Calculated properties

Crystal & Space group & Case & Theory & Result & measured \\
\hline
tetragonal ordered ZrGe$_{0.5}$Si$_{0.5}$O$_{4}$ & P-4m2 & biaxially strained by +3% in the (100) plane & DFT (LDA) & energy relative to the unstrained cell 14.11 meV/atom; mean in-plane stress, positive in tension 3.260 GPa & - \\
ringwoodite (dimagnesium silicate) & - & -1% axial strain in the [001] direction & PET-OMAD-S+D3(BJ) (machine-learned potential) & volume 9.2 Å³ per atom & unstrained Mg2SiO4 (Fd-3m): volume 9.36 Å³/atom (diffraction) \\
trigonal ordered In$_{0.5}$Ga$_{0.5}$N & P3m1 & -1.5% axial strain in the [11-20] direction & PBEsol+D3(BJ) & energy relative to the unstrained cell 2.003 meV/atom; uniaxial stress, positive in tension -3.004 GPa & - \\
trigonal AgRbBr$_{2}$ & P-3m1 & - & DFT (PBEsol) & volume 29.8 Å³ per atom & - \\